When the Ag5Ti2(110) surface in I4/mmm, no. 139 (t_film = 10.2 Å) is calculated with r2SCAN+rVV10 (remark: doubtful: it includes the strain energy of another functional's geometry), the surface energy γ is 1.70 J/m^2. When ordered Fr2PdSb0.25As0.75 in Imm2, no. 44 is calculated with DFT (PBEsol), the V/N is 37.7 Å3/atom. When Ag3SiTe4 in Pmn2_1, no. 31 is calculated with PET-OMAD-S (machine-learned potential), the bulk elastic modulus is 47 GPa. We ran r2SCAN meta-GGA on IrRu in P-3m1, no. 164 and found that its electronic density of states near the Fermi level (within about 0.2 eV) is 0.846 states/eV per atom and its mean carrier speed at the Fermi energy is 5.378 10⁵ m/s. We ran BEEF-vdW on NdIrSi3 in I4mm and found that its total magnetic moment per atom is 0.65 Bohr magnetons per atom. When the HgTl2Se2(010) surface in Pbam, no. 55 (t_film = 22.8 Å) is calculated with r2SCAN meta-GGA, the surface energy γ is 0.25 J/m^2. When the CaO3(100) surface in Aea2, no. 41 (t_film = 11.3 Å) is calculated with BEEF-vdW, the ionization potential is 4.98 eV. Measurements on Ge2N2O (Cmc21) find a = 9.312, b = 5.755, c = 5.105 Å (diffraction, on the paper's own axes). When Ge2N2O in Cmc21 is calculated with r2SCAN meta-GGA, the a is 9.330 Å, the lattice parameter b is 5.775 Å and the c-axis lattice parameter is 5.124 Å. When In6Pt4Ba in I-42m, no. 121 is calculated with r2SCAN+SOC, the computed E_gap is 0.00 eV. When the Ni5Pd2Pt2(100) surface in C2/m, no. 12 (t_film = 10.4 Å) is calculated with DFT (PBEsol), the work function is 4.85 eV. When the AgIrMoW(010) surface in Pmm2, no. 25 (t_film = 15.7 Å) is calculated with DFT (PBEsol), the surface energy γ is 2.33 J/m^2. When the ordered W0.75Mo0.25(100) surface in P4/nmm, no. 129 (t_film = 6.3 Å) is calculated with HSE06 hybrid DFT (remark: doubtful: it includes the strain energy of another functional's geometry), the surface energy γ is 4.29 J/m^2. We ran DFT (PBEsol) on the HgAg2GeS3Te(010) surface in Cm, no. 8 (t_film = 8.0 Å) and found that its CBM depth below vacuum is 4.42 eV. When NbTa2Hf3C6 in P-1, no. 2 is calculated with HSE06 hybrid DFT, the electronic density of states near the Fermi level (within about 0.4 eV) is 0.227 states/eV per atom. We ran r2SCAN meta-GGA on AlMnLa3S7 in P6_3, no. 173 (remark: not the ground state) and found that its max. atomic spin moment ms is 4.404 Bohr magnetons. When O substituting for B in YRh2NiB in P2/m (1 in 6) is calculated with DFT (PBEsol), the electronic density of states near the Fermi level (within about 0.4 eV) is 0.392 states/eV per atom. When the neutral point defect Cd_Te (site 4 of 4) in ordered Cd0.25Zn0.75Te in R3m, no. 160 (32-atom supercell) is calculated with r2SCAN meta-GGA, the computed largest spacing between adjacent energy levels near the Fermi level is 0.355 eV and the computed energy gap between occupied and unoccupied states is 0.000 eV. When the (100) surface of SrZn3 in Pmmn (6.4 Å film) is calculated with r2SCAN+SOC, the work function is 2.03 eV. We ran DFT-LDA on the Cu3Sc3SiGe2(10-10) surface in P-62m, no. 189 (t_film = 11.1 Å) (remark: doubtful: it includes the strain energy of another functional's geometry) and found that its surface energy γ is 1.96 J/m^2. When Sn2CuLa8 in P-1, no. 2 is calculated with r2SCAN meta-GGA, the Debye temperature from elastic wave velocities is 148.8 K. When a neutral Ga vacancy in Mg2InGa in P4/mmm (32-atom cell) is calculated with DFT (PBEsol), the electronic density of states near the Fermi level (within about 0.4 eV) is 0.395 states/eV per atom. We ran HISS on AlNaSe2 in C2/m, no. 12 and found that its computed minimum direct energy gap is 4.041 eV. We ran PET-OMat-S (machine-learned potential) on the point defect Zn_Cu in copper aluminium ditelluride in I-42d, no. 122 (site fraction 1/8) and found that its energy of substitution is 0.14 eV. When a neutral Mo vacancy (site 3 of 5) in WMo11 in Immm (24-atom cell, Mo-rich) is calculated with HSE06 hybrid DFT (remark: doubtful: it includes the strain energy of another functional's geometry), the E_form is 3.95 eV.